DFT results

compound & space group & system & measured & functional & remark & result \\
\hline
orthorhombic cesium lead bromide & - & - & a = 8.258 Å (powder XRD, on the paper's own axes) & MS2 & - & lattice constant a 8.428 Å; lattice constant b 11.765 Å; lattice constant c 8.112 Å \\
Ba$_{3}$ThSe$_{7}$ & Imm2 & - & - & B3LYP & - & volume 33.8 Å³/atom \\
orthorhombic perovskite NaOsO$_{3}$ & - & - & a = 5.338, b = 5.383, c = 7.582 Å (orthorhombic perovskite, single crystal, Pbnm setting, single-crystal XRD, on the paper's own axes) & HSE06+D3 & - & lattice constant a 5.332 Å; lattice constant b 7.503 Å; lattice constant c 5.273 Å \\
spinel CoCr2O4 & Fd-3m & - & - & PBE+U & of the electrons alone, at long wavelengths & refractive index 2.39; birefringence 0.000 \\
YbIn$_{3}$ & Pm$\bar{3}$m & - & a = 4.611 Å (diffraction) & MS2 & - & lattice constant a 4.560 Å \\
Fe$_{3}$Al$_{2}$Si$_{4}$ & Cmcm & - & - & vdW-DF2 & - & spin moment of Fe 0.00 μB \\
K2NiF4-type distrontium ruthenate & - & - & - & vdW-DF2 & - & formation energy -2.45 eV/atom \\
manganese phosphorus triselenide & R$\bar{3}$ & - & band gap = 2.5 eV & r²SCAN0 & - & calculated least direct gap 3.64 eV \\
Nb4AlC3 & P63/mmc & - & - & r²SCAN0 & - & volume 12.8 Å³/atom \\
stannite copper cobalt tin sulfide & - & - & - & r2SCAN & in its own antiferromagnetic order & net magnetic moment 0.00 μB/atom \\
Cs$_{2}$AgVS$_{4}$ & Fddd & structure relaxed with r2SCAN+rVV10 & - & G₀W₀@r²SCAN & - & calculated least direct gap 3.02 eV \\
lead fluoride & Fm$\bar{3}$m & - & C44 = 24.54 GPa (cubic, single crystal, 300 K) & SCAN & - & elastic constant C33 117 GPa; elastic constant C44 24.2 GPa; elastic constant C66 24.2 GPa \\
rhombohedral boron carbide & R$\bar{3}$m & using r2SCAN+D4 cell and atomic positions & - & r2SCAN & - & electronic permittivity 7.84 \\
wurtzite BeO & P63mc & on the r2SCAN structure & band gap = 10.5 eV & r²SCAN with independent particles and HSE06's gap, where absorption reaches 1 per μm & - & calculated optical gap 9.60 eV \\
Re$_{4}$Si$_{7}$ & Cm & - & - & optB86b-vdW & - & lattice constant a 23.228 Å; lattice constant b 3.153 Å; lattice constant c 8.323 Å; cell angle β 92.83 degrees \\
filled skutterudite Fe$_4$CeP$_{12}$ & - & - & - & r2SCAN & - & elastic constant C33 375 GPa; elastic constant C44 140 GPa; elastic constant C66 140 GPa \\
kesterite copper zinc germanium sulfide & I$\bar{4}$ & - & - & vdW-DF-cx & - & volume 18.4 Å³/atom \\
manganese tetraboride & P2$_{1}$/c & - & MnB4 (C2/m): volume = 7.33 Å³/atom (diffraction) & revPBE & - & volume 7.3 Å³/atom \\
barium sulfate & Pnma & - & shear modulus = 23.8 GPa (barite, isotropic polycrystalline average), Young's modulus = 57.8 GPa (barite, polycrystal, natural massive barite), Poisson's ratio = 0.31 (barite, isotropic polycrystalline average) & B3LYP & - & isotropic shear modulus 11.0 GPa; isotropic Young's modulus 30.7 GPa; isotropic Poisson's ratio 0.399; elastic constant C11 83.3 GPa; elastic constant C12 41.2 GPa; elastic constant C13 34.4 GPa \\
hexagonal Laves phase GdRu$_{2}$ & - & - & formation enthalpy = -65.1 kJ/mol (powder, direct synthesis calorimetry) & vdW-DF-cx & - & formation energy -0.24 eV/atom \\
chalcopyrite silver gallium selenide & - & - & refractive index = 2.57 (chalcopyrite), size of the birefringence = 0.033 (at 10600 nm) & HSEsol & of the electrons alone, at long wavelengths & refractive index 2.67; birefringence 0.0260 \\
layered LiCoO2 & R-3m & - & - & HSE06 & the highest of several in any direction & LO phonon at Γ 738 cm⁻¹ \\
celestine (strontium sulfate) & - & - & refractive index = 1.63 (celestite, at 589 nm), size of the birefringence = 0.009 (celestite, single crystal, at 589 nm) & PBEsol & of the electrons alone, at long wavelengths & refractive index 1.69; birefringence 0.0129 \\
magnesium bromide & P$\bar{3}$m1 & - & a = 3.81, c = 6.26 Å (CdI2 type) & PBE0 & - & lattice constant a 3.853 Å; lattice constant c 7.155 Å \\